compound; space group; system; theory; remark; magnetic moment [μB/atom]; lab value
La2Fe17; R-3m; -; PBEsol; -; 1.6; -
RbMnSe2; I-4m2; -; PBEsol+SOC; -; 1.0; -
ferric antimonate; I41md; spin-polarized, FM; PBEsol; -; 0.5; -
CoPtPdCu; P4mm; uud spin arrangement; rev-vdW-DF2; -; 0.2; -
Cu3Co5O8; C2/m; -; r2SCAN; -; 0.1; -
Ba2SrFeO6; Fm-3m; -; r2SCAN; -; 0.4; -
copper(II) metavanadate; P-1; (001) biaxial strain, ε = -0.8%; PBEsol+U; -; 0.1; -
CoFe; Pmma; -; HSE06; not the ground state; 2.3; Fe0.5Co0.5 (Pm-3m): saturation moment per atom 2.42 μB (magnetization)
IrMn; P4/mmm; -; PBEsol; -; 0.0; -
Co2BiCu2In; P3m1; -; PBEsol; -; 0.1; -
MoClI3; P63mc; -; rev-vdW-DF2; -; 0.4; -
SrReTeO6; P312; -; LDA+U; -; 0.1; -
SrCo3V4O12; Im-3; -; PBEsol; -; 0.4; -
TiWAl10; P312; +1% biaxial strain in the (0001) plane; PBEsol; doubtful; 0.0; -
Ag2Sb2MnSe6; C2/c; -; r2SCAN+rVV10; -; 0.4; -
CaCu5-type YCo5; -; +1% [11-20] uniaxial strain; PBEsol; -; 1.2; unstrained YCo5 (P6/mmm): saturation moment per atom 1.32 μB (0 K)
Ni3Cu; I4/mmm; -; PBEsol; -; 0.4; -
ZrCoNiCu; Pmmm; using the TiCoNiCu cell parameters; r2SCAN; -; 0.0; -
Sn2CrTe6; C2/m; -; vdW-DF; -; 0.3; -
Ru6Co; R-3m; P = 1.5 GPa; PBEsol; -; 0.2; -
Pd5Mn2Sb; I4/mmm; -; PBEsol; -; 0.0; -
Ag2CuF4; Cmce; under biaxial strain of +1% in the (001) plane, other dimensions fixed; HSE06; -; 0.1; -
half-Heusler NiMnSb; F-43m; (001) biaxial strain, ε = +0.75%; LDA; -; 1.3; unstrained NiMnSb (half-Heusler, MgAgAs-type C1b, F-43m): saturation moment per atom 1.317 μB (single crystal, 2 K, SQUID-VSM magnetometry)
OsNiF6; R-3; -; AM05; -; 0.5; -
TaMnNi2; P4/mmm; -; LDA; -; 0.4; -
FeIr2Zn; R-3m; parallel spins; r2SCAN; -; 0.9; -
CoRh; Pnma; on the lattice of CoNi; HSEsol; doubtful: it relaxed to a cell whose proportions differ from the given one's by over 8%; 1.5; -
FeCo2Pb; Fm-3m; using the FeCo2Ga cell parameters; BEEF-vdW; -; 1.3; -
UNi4In; F-43m; +0.5% [110] uniaxial strain; PBEsol; -; 0.0; -
V5Te4; I4/m; -; r2SCAN; doubtful; 1.0; -
FePt2Pd; Pmmm; -; PBEsol+SOC; -; 0.9; -
TiCr2Pt9; P4/mmm; -; optPBE-vdW; -; 0.5; -